{"formula": "SiGe", "sg": "P-3m1", "case": "substitutional Ga impurity at the Si site (GaSi) (next to 4 Si), doped with 6.25% gallium and biaxially strained by -1.2% in the (0001) plane", "xc": "GFN1-xTB (tight binding)", "calculated energy gap between occupied and unoccupied states [eV]": 0.000}
{"formula": "antimony oxysulfide", "sg": "C2/m", "case": "sheet, 2 ML", "xc": "optB88-vdW", "electron affinity [eV]": 3.83}
{"formula": "W3MoS8", "sg": "Imm2", "case": "neutral missing S atom (VS) (site 4 of 4), supercell of 24 atoms", "xc": "PBE0@PBE", "calculated max. energy gap near E_F [eV]": 1.426, "calculated energy gap between occupied and unoccupied states [eV]": 1.426, "experiment": "Mo0.25W0.75S2 (alloy, P63/mmc): band gap 2.27 eV (1 layer, 300 K, scanning tunnelling spectroscopy)"}
{"formula": "anhydrous sodium sulfate (V)", "case": "(0 0 1) facet, d_slab = 9.4 Å", "xc": "HSE06@PBE", "electron affinity [eV]": 1.92}
{"formula": "Ta2WSi6", "sg": "C222", "xc": "r2SCAN", "N(E) within ~0.4 eV of E_F [states/eV per atom]": 0.258}
{"formula": "MnFeNi", "sg": "Pmmm", "xc": "PBEsol", "remark": "doubtful", "magnetization M [μB/atom]": 0.76}
{"formula": "Al6P2As3Sb", "sg": "Cm", "xc": "PET-OMat-S+D3(BJ) (machine-learned potential)", "mean atomic volume [Å³/atom]": 22.8}
{"formula": "In2NP", "sg": "P3m1", "case": "(11-20) facet, d_slab = 7.8 Å", "xc": "WC", "E_surf [J/m²]": 0.51}